Simulation summary

According to DFT (r2SCAN), Ge2SiN4 in I-42d (-1% uniaxial strain parallel to [001]) has a median ħω of optical transitions of 9.378 eV, a strain energy per atom of 0.745 meV per atom and a uniaxial stress σ (positive in tension) of -2.083 GPa.

According to DFT (PBEsol), CdCrSi4O10 in P4/ncc (at the lattice parameters of MgCrSi4O10) has an average nearest-neighbor distance of 1.662 Å and a mean distance between the cadmium site and the 4 closest atoms of 2.223 Å.

At the SevenNet-l3i5 (machine-learned potential) level, Sr2AgAuO4 in C2/m (remark: without LO-TO splitting) shows a highest optical phonon frequency at Γ of 542 1/cm.

According to LDA (VWN), Y3Ir in Cmcm has a D(E) averaged from about 0.2 eV below to about 0.2 eV above EF of 1.215 states/eV per atom.

At the DFT (PBEsol) level, rock-salt GaTe in Fm-3m shows a B0 of 56 GPa. In experiments on GaTe (C2/m), the bulk modulus is 36.1 GPa (high-pressure diffraction).

At the HSE06+D3 level, Ge6H14O5 in C2 (under 3 GPa) shows a calculated bandgap energy of 4.51 eV.

According to SevenNet-l3i5 (machine-learned potential), Ru3CuGa4 in R-3m has a mean atomic volume of 13.9 Å^3/atom.

At the DFT (r2SCAN) level, Hf3RhMn2Al3 in P-62m shows a crystal density of 9.093 g/cc, an average nearest-neighbor distance of 2.637 Å, a unit cell dimension a of 6.956 Å, a unit cell dimension c of 3.614 Å and a mean distance between the manganese site and the 9 closest atoms of 2.730 Å.